{"formula": "GdCoPb5", "sg": "#123", "case": "+2% biaxial strain in the (001) plane, other dimensions held", "xc": "r²SCAN", "density of states within about 0.2 eV of the Fermi level [states/eV per atom]": 0.545, "largest spin moment on one atom [μB]": 7.155, "energy relative to the unstrained cell [meV/atom]": 7.109, "mean in-plane stress, positive in tension [GPa]": 2.020}
{"formula": "Y4RuNi3", "sg": "I4/mmm", "case": "-1.5% biaxial strain in the (001) plane", "xc": "r²SCAN", "volume [Å³/atom]": 18.9}
{"formula": "ε-TeI4", "xc": "DFT-LDA", "mean electron mass [m_e]": 1.31}
{"formula": "Re2AlGaSi2", "sg": "I-4m2", "xc": "GGA-PBEsol", "remark": "doubtful: the gap is so narrow that the bands may be inverted", "mean electron mass [m_e]": 0.51}
{"formula": "FePt3Ni12", "sg": "#123", "xc": "MACE-MPA-0 (machine-learned potential)", "energy of formation [eV/atom]": -0.07}
{"formula": "Mo2Co", "sg": "#140", "case": "-0.75% uniaxial strain along [110]", "xc": "HSEsol", "density of states within about 0.2 eV of the Fermi level [states/eV per atom]": 0.754}
{"formula": "Pd2Zn3", "sg": "#164", "case": "+3% biaxial strain in the (0001) plane, other dimensions held", "xc": "HSE", "density of states within about 0.2 eV of the Fermi level [states/eV per atom]": 0.266}
{"formula": "hexagonal diamond Si", "sg": "#194", "experiment": "band gap 1.2 eV (4-layer polytype, optical transmission)", "xc": "HSE", "theoretical band gap [eV]": 1.09}
{"formula": "PAuF6", "sg": "#225", "xc": "r²SCAN", "remark": "doubtful", "hole mass (harmonic mean over directions) [m_e]": 4.456}
{"formula": "Hg3Zn5S6Se2", "sg": "#156", "xc": "PET-MAD-S 1.6 (machine-learned potential)", "bulk modulus [GPa]": 63}
{"formula": "Pb5SSe4", "sg": "C2/m", "case": "+2% biaxial strain in the (001) plane, other dimensions held", "xc": "HSE", "mean distance to the nearest neighbour [Å]": 3.064, "shortest distance from S to its first shell of neighbours [Å]": 3.024, "longest distance from S to its first shell of neighbours [Å]": 3.072}
{"formula": "MgCd3SSe3", "sg": "#156", "case": "-4.5% biaxial strain in the (0001) plane", "xc": "HSE", "theoretical band gap [eV]": 1.82}
{"formula": "Li14MnCuO9", "sg": "#143", "case": "+2% biaxial strain in the (0001) plane", "xc": "HSE", "largest spin moment on one atom [μB]": 3.997}
{"formula": "β-WB", "sg": "Cmcm", "case": "-0.8% uniaxial strain along [010]", "xc": "BEEF-vdW", "density of states within about 0.2 eV of the Fermi level [states/eV per atom]": 0.406, "mean Fermi velocity [10⁵ m/s]": 6.407, "energy relative to the unstrained cell [meV/atom]": 0.682, "uniaxial stress, positive in tension [GPa]": -2.893}
{"formula": "rutile-type ZrO2", "sg": "#136", "experiment": "ZrO2 (P21/c): volume 11.73 Å³/atom (298 K, diffraction)", "xc": "rigid-ion Morse (force field)", "volume [Å³/atom]": 12.8}
{"formula": "NbAlMo6", "sg": "#123", "case": "+4.5% biaxial strain in the (001) plane", "xc": "HSE", "density of states within about 0.2 eV of the Fermi level [states/eV per atom]": 0.824}